{"compound": "monoclinic Ni2AgCu3", "space_group": "Pm", "system": "biaxially strained by +2.4% in the (001) plane", "method": "LDA", "density of states within about 0.2 eV of the Fermi energy [states/eV per atom]": 0.612, "elastic strain energy [meV per atom]": 12.75, "mean in-plane stress (negative in compression) [GPa]": 7.184}
{"compound": "monoclinic BaSc2ZrO6", "space_group": "P21/c", "method": "PBE", "conduction-band effective mass [m_e]": 1.12}
{"compound": "monoclinic TaSbS5", "space_group": "Pm", "method": "PBEsol", "remark": "doubtful: the gap is so narrow that the bands may be inverted", "conduction-band effective mass [m_e]": 0.52}
{"compound": "ordered MoSe0.5S1.5", "system": "freestanding sheet, uniaxial strain of -2.4% parallel to the shortest primitive vector", "method": "GFN1-xTB (tight binding)", "directional harmonic mean hole mass ⟨1/mh*⟩⁻¹ [m_e]": 1.437, "elastic strain energy [meV per atom]": 4.662, "uniaxial stress (tension positive) [N/m]": -2.045}
{"compound": "monoclinic GeSi11", "space_group": "Cm", "system": "under biaxial strain of +3.6% in the (001) plane, other dimensions fixed", "method": "PBE", "directional harmonic mean hole mass ⟨1/mh*⟩⁻¹ [m_e]": 0.185, "mean in-plane stress (negative in compression) [GPa]": 6.505}
{"compound": "tetragonal GdOBr", "space_group": "P4/nmm", "system": "under biaxial strain of -3% in the (001) plane, other dimensions fixed", "method": "PBE+D3(BJ)", "wavenumber of the lowest-lying optical phonon at the Brillouin zone centre (negative if imaginary) [cm⁻¹]": 95.71}
{"compound": "L12 NbIr3", "method": "PBEsol", "wavenumber of the lowest-lying optical phonon at the Brillouin zone centre (negative if imaginary) [cm⁻¹]": 140.0}
{"compound": "rhombohedral La3Rh2", "space_group": "R-3", "method": "PBEsol", "density of states within about 0.4 eV of the Fermi energy [states/eV per atom]": 0.809}
{"compound": "3C-SiC", "space_group": "F-43m", "system": "at 7.5 GPa", "method": "PBE", "a [Å]": 4.331, "mass density [g/cm3]": 3.278, "average nearest-neighbor distance [Å]": 1.875, "distance from carbon to the closest atom in its first coordination shell [Å]": 1.875, "distance from C to its farthest first-shell neighbor [Å]": 1.875, "relative volume variation [%]": -3.262, "lab value": "SiC (3C, F-43m) at ambient pressure: density 3.2 g/cm³ (300 K); SiC (β, cubic, F-43m) at ambient pressure: a = 4.36 Å (300 K)"}
{"compound": "Ag2In2Si", "space_group": "Cm", "system": "at 16 GPa", "method": "PBEsol", "mean atomic volume [Å3/atom]": 16.7}
{"compound": "Sc2Mo4Al3C3", "space_group": "Cmcm", "method": "SevenNet-0 (machine-learned potential)", "mean atomic volume [Å3/atom]": 14.4}
{"compound": "ZrTiN2", "space_group": "P-6m2", "method": "LDA", "density of states within about 0.2 eV of the Fermi energy [states/eV per atom]": 0.265}
{"compound": "LaCrGe2", "space_group": "Cmcm", "system": "+2.25% shear strain between [100] and [001]", "method": "PBEsol", "density of states within about 0.2 eV of the Fermi energy [states/eV per atom]": 0.635, "spin polarisation near the Fermi level [%]": -13.68, "maximum atom-resolved spin moment [μ_B]": 2.717, "elastic strain energy [meV per atom]": 0.639, "shear stress τ [GPa]": 0.412}
{"compound": "InGaN2", "space_group": "Pmc21", "system": "-1.5% uniaxial strain along [001]", "method": "HSE06@PBE", "calculated band gap [eV]": 1.48, "lab value": "In0.5Ga0.5N (alloy, wurtzite, P63mc): band gap 1.75 eV (film, 295 K, optical absorption)"}
{"compound": "trigonal Sn2HgSeTe2", "space_group": "P-3m1", "system": "under biaxial strain of -1.5% in the (0001) plane, other dimensions fixed", "method": "WC", "density of states within about 0.2 eV of the Fermi energy [states/eV per atom]": 0.376}
{"compound": "Bi2CrMnO6", "space_group": "C2/c", "method": "PBE+U", "net magnetic moment μ [μ_B/atom]": 0.70}
{"compound": "hexagonal ZrSiC2", "space_group": "P63mc", "method": "HSE06@PBE", "calculated band gap [eV]": 1.65}
{"compound": "trigonal YScAlN3", "space_group": "P3m1", "system": "under uniaxial strain of -0.8% in the [1-100] direction", "method": "PET-OMat-S+D3(BJ) (machine-learned potential)", "elastic strain energy [meV per atom]": 0.659, "σ (uniaxial, tension positive) [GPa]": -2.352}
{"compound": "trigonal In6PAs5", "space_group": "P3m1", "method": "PBEsol", "formation energy from the elements [eV atom⁻¹]": -0.20}
{"compound": "cubic perovskite BaTiO3", "system": "biaxially strained by -1.2% in the (111) plane", "method": "GW (G0W0@PBEsol)", "calculated band gap [eV]": 3.14, "lab value": "unstrained BaTiO3 (Pm-3m): band gap 3.41 eV (thermal gap from high-temperature equilibrium conductivity (above 600 C), conductivity minimum vs PO2)"}
{"compound": "rhombohedral ordered Cd0.5Zn0.5SnO3", "space_group": "R3", "method": "PBEsol", "mean atomic volume [Å3/atom]": 12.1}
{"compound": "hexagonal HfSi", "space_group": "P63/mmc", "system": "starting from the wurtzite structure", "method": "PET-MAD-S 1.6 (machine-learned potential)", "energy relative to the Cmmm phase [meV per atom]": 286.8}
{"compound": "monoclinic BaMgF2I2", "space_group": "Cm", "method": "PET-MAD-S 1.6 (machine-learned potential)", "formation energy from the elements [eV atom⁻¹]": -2.85}
{"compound": "trigonal ordered SnSe0.5Te1.5", "space_group": "P3m1", "method": "rev-vdW-DF2", "density of states within about 0.2 eV of the Fermi energy [states/eV per atom]": 0.599}